| compound | symmetry | case | method | remark | result | experiment |
|---|---|---|---|---|---|---|
| MgZn5Te6 | P-31m | - | LDA | doubtful: the cell and its end members may not have kept one structure | energy relative to the composition-weighted average of MgTe and ZnTe in their P63/mmc forms 18.36 meV atom⁻¹ | - |
| Ge₄S₇O | Cm, #8 | - | r²SCAN+rVV10 | - | me* 0.41 m_e | - |
| 15R-SiC | R3m, #160 | at a pressure of 10 GPa | PBEsol | - | V/N 10 Å³/atom | SiC (P3m1) at ambient pressure: volume = 10.34 Å³/atom (diffraction) |
| scandium aluminum nitride (ScAlN₂) | Pmc2₁, #26 | - | rev-vdW-DF2 | doubtful: it relaxed to a cell whose proportions differ from the given one's by over 8% | enthalpy of formation -1.7 eV atom⁻¹ | - |
| V-Ga compound VGa₃ | I4/mmm, #139 | - | PBEsol+SOC | - | computed Eg 0.0 eV | - |
| rock-salt InSe | Fm3̄m, #225 | under biaxial strain of +1.5% in the (001) plane | PBEsol+SOC | doubtful: the k-mesh, or the interpolation on it, may be too coarse; without LO-TO splitting | top zone-centre optical mode 119 1/cm | unstrained InSe (gamma (layered), R3m): highest zone-centre phonon = 227 cm⁻¹ (Raman) |
| Ir-Ru compound IrRu | Pmmn, #59 | - | PBEsol+DMFT | - | largest screened d-shell local moment in the paramagnetic phase 0.100 μ_B; largest instantaneous d-shell magnetic moment 1.581 μ_B; quasiparticle mass renormalisation 1.113 | - |
| cesium bismuth fluoride (CsBi₂F₇) | Cmmm, #65 | uniaxial strain ε = -0.75% along [001] | HSE06 | - | V/N 20 Å³/atom | - |
| Pb2Cd2S3Te | Pm | - | HSE06 | - | enthalpy of formation -0.5 eV atom⁻¹ | - |
| AlAsSiSe | P3m1 | - | rev-vdW-DF2 | - | V/N 24 Å³/atom | - |
| Al2Ga2GeO8 | C2/m | - | PBEsol | - | me* 0.32 m_e | - |
| Re₂MoS₃Se₂Te | Cm, #8 | - | HSE06+D3(BJ) | - | me* 0.60 m_e | - |